Calculated properties

formula & space group & system & method & remark & result & measured \\
\hline
hexagonal Sn$_2$W & P6$_2$22 & - & PBE & - & volume 20 A^3/atom & - \\
trigonal Al$_2$RbKGe$_2$O$_8$ & P3 & +1% biaxial strain in the (0001) plane & PBE & - & unit-cell edge length a 5.428 Å; length of lattice vector c 9.173 Å; crystal density 3.205 g/cc; mean nearest-neighbour (NN) spacing 1.956 Å; shortest center-to-vertex distance in the Al coordination polyhedron 1.755 Å; longest Al bond length in the first coordination shell 1.781 Å & - \\
breithauptite (NiSb) & P63/mmc & -1% uniaxial strain along [0001] & MACE-MPA-0 (machine-learned potential) & - & min. optical phonon freq. at Γ (imag. as negative) 122.2 cm^-1 & - \\
tetragonal Fe$_2$Ba$_3$O$_5$Se & P4/mmm & - & PBE & - & magnetization M 0.8 μ_B/atom & - \\
rock salt zirconium mononitride & - & +1% biaxial strain in the (001) plane & PBEsol & - & crystal density 7.293 g/cc; mean nearest-neighbour (NN) spacing 2.268 Å; shortest center-to-vertex distance in the N coordination polyhedron 2.268 Å; longest N bond length in the first coordination shell 2.298 Å; out-of-plane strain ε$_⊥$ for the (001) orientation -0.357 % & unstrained ZrN (cubic, Fm-3m): density 7.32 g/cm³ (293 K) \\
hexagonal TiPBr & P-6m2 & -0.75% biaxial strain in the (0001) plane & vdW-DF2 & - & calculated lowest direct band-gap energy E$_{dir}$ 0.247 eV & - \\
Ba2Zr2SSe5 & Amm2 & - & SevenNet-l3i5 (machine-learned potential) & - & formation energy per atom -1.6 eV/atom & - \\
hexagonal YCl$_3$ (yttrium(III) chloride) & P6$_3$/m & - & PBEsol & doubtful & hole effective mass (harmonic mean over directions) 1.137 mₑ & - \\
WNb$_3$S$_4$Se$_4$ & - & two-dimensional crystal, +3% uniaxial strain in its plane, at right angles to a shortest lattice vector, other dimensions held & WC & doubtful & electron work function 5.6 eV & - \\
CsCl-type TlI & Pm-3m & - & HSE06@PBE & - & calculated lowest direct band-gap energy E$_{dir}$ 2.613 eV & TlI (Cmcm): band gap 2.87 eV (single crystal, 2 K, polarised reflectance) \\
rhombohedral ordered AlP$_{0.5}$Sb$_{0.5}$ & R3m & +0.8% biaxial strain in the (0001) plane & PET-MAD-S 1.6 (machine-learned potential) & - & volume 25 A^3/atom & - \\
orthorhombic Al$_4$NiPt$_2$Co & Amm2 & +1.5% biaxial strain in the (001) plane & PET-OMat-S (machine-learned potential) & - & E(ε) − E(0) 4.041 meV per atom; average in-plane normal stress (+ tensile, − compressive) 3.367 GPa & - \\